compound & symmetry & system & method & remark & result & experiment \\
\hline
potassium palladium carbide (K$_{2}$PdC$_{2}$) & P$\bar{3}$m1 & neutral missing Pd atom (VPd), 30-atom cell & HSE06 & - & theoretical largest E$_{g}$ near the Fermi energy 2.424 eV; theoretical HOMO-LUMO energy gap ΔE$_{HL}$ 2.424 eV & K2PdC2 (P-3m1): optical gap 2.55 eV (at the absorption edge's inflection point, at an unstated temperature, by diffuse reflectance, on a powder) \\
silicon carbide (SiC) & P3m1 & - & PBEsol & - & theoretical largest E$_{g}$ near the Fermi energy 1.630 eV; theoretical HOMO-LUMO energy gap ΔE$_{HL}$ 1.630 eV & SiC (3C): band gap 2.3 eV (indirect; same value listed for 0 K and room temperature) \\
ScAlN2 & Pmn21 & neutral N vacancy (next to 3 Al and 1 Sc), 32-atom cell & HSE06 & - & theoretical largest E$_{g}$ near the Fermi energy 1.279 eV; theoretical HOMO-LUMO energy gap ΔE$_{HL}$ 0.724 eV; cell spin magnetic moment 1 Bohr magnetons; max. atomic spin moment m$_{s}$ 0.110 Bohr magnetons & - \\
ordered In$_{0.75}$Ga$_{0.25}$P & R3m & neutral missing Ga atom (VGa), 32-atom cell & PBEsol & - & theoretical largest E$_{g}$ near the Fermi energy 0.541 eV; theoretical HOMO-LUMO energy gap ΔE$_{HL}$ 0.000 eV & In0.75Ga0.25P (P63mc): band gap 1.6 eV (nanostructure, 10 K, photoluminescence assigned to band-to-band emission) \\
In5GaAl2N8 & Cm & - & r²SCAN & - & theoretical largest E$_{g}$ near the Fermi energy 0.921 eV; theoretical HOMO-LUMO energy gap ΔE$_{HL}$ 0.921 eV & - \\
sodium tetrathiotantalate (Na$_{3}$TaS$_{4}$) & P$\bar{4}$3m & neutral missing S atom (VS), 32-atom cell & HSE06 & doubtful & theoretical largest E$_{g}$ near the Fermi energy 2.307 eV & - \\
MgGeN2 & P3m1 & neutral O interstitial, under +1.6% of biaxial strain in the (0001) plane (on the ordered crystal's own axes), 36-atom cell & HSE06@PBE & - & theoretical largest E$_{g}$ near the Fermi energy 1.484 eV; theoretical HOMO-LUMO energy gap ΔE$_{HL}$ 1.484 eV & MgGeN2 (Pna21): band gap 4.28 eV (film, optical transmittance) \\
BiSb$_{3}$SeTe$_{5}$ & Cm & neutral missing Sb atom (VSb) (site 2 of 3), 30-atom cell & PBE+D3(BJ) & - & theoretical largest E$_{g}$ near the Fermi energy 0.310 eV; theoretical HOMO-LUMO energy gap ΔE$_{HL}$ 0.000 eV & - \\
Sb4S3Te3 & P1 & - & optB88-vdW & - & theoretical largest E$_{g}$ near the Fermi energy 0.272 eV; theoretical HOMO-LUMO energy gap ΔE$_{HL}$ 0.272 eV & - \\
wurtzite cadmium(II) sulfide & - & As atom occupying a S lattice site (AsS), 1 in 18 & HSE06 & - & theoretical largest E$_{g}$ near the Fermi energy 1.000 eV; theoretical HOMO-LUMO energy gap ΔE$_{HL}$ 0.558 eV; cell spin magnetic moment 1 Bohr magnetons; max. atomic spin moment m$_{s}$ 0.279 Bohr magnetons & undoped CdS (wurtzite, P63mc): band gap 2.5 eV \\
ordered W$_{0.5}$Mo$_{0.5}$O$_{3}$ & P4cc & Ta atom occupying a W lattice site (TaW), 1 in 4 & HSE03 & - & theoretical largest E$_{g}$ near the Fermi energy 0.614 eV; theoretical HOMO-LUMO energy gap ΔE$_{HL}$ 0.000 eV & - \\
ordered CdSe$_{0.5}$Te$_{0.5}$ & Cm & Sb atom occupying a Se lattice site (SbSe) (site 3 of 3), 16.7% Sb & HSE06 & doubtful: the moment doesn't fit the electron count, so bands are partly filled on this k-mesh & theoretical largest E$_{g}$ near the Fermi energy 0.816 eV; theoretical HOMO-LUMO energy gap ΔE$_{HL}$ 0.000 eV; cell spin magnetic moment 0.501 Bohr magnetons; max. atomic spin moment m$_{s}$ 0.113 Bohr magnetons & - \\
Ga3Al2P4As & Cm & neutral H interstitial, 30-atom cell & LDA & - & theoretical largest E$_{g}$ near the Fermi energy 0.930 eV; theoretical HOMO-LUMO energy gap ΔE$_{HL}$ 0.000 eV & - \\
aluminum arsenide (AlAs) & - & Si atom occupying an Al lattice site (SiAl), 1 in 16 & HSEsol & - & theoretical largest E$_{g}$ near the Fermi energy 1.955 eV; theoretical HOMO-LUMO energy gap ΔE$_{HL}$ 0.000 eV & undoped AlAs (F-43m): band gap 2.16 eV (298 K) \\
YGaO3 & R32 & - & PBEsol & - & theoretical largest E$_{g}$ near the Fermi energy 3.165 eV; theoretical HOMO-LUMO energy gap ΔE$_{HL}$ 3.165 eV & - \\
ordered Sc$_{0.5}$Al$_{0.25}$In$_{0.25}$N & Pmm2 & - & LDA & - & theoretical largest E$_{g}$ near the Fermi energy 1.124 eV; theoretical HOMO-LUMO energy gap ΔE$_{HL}$ 1.124 eV & - \\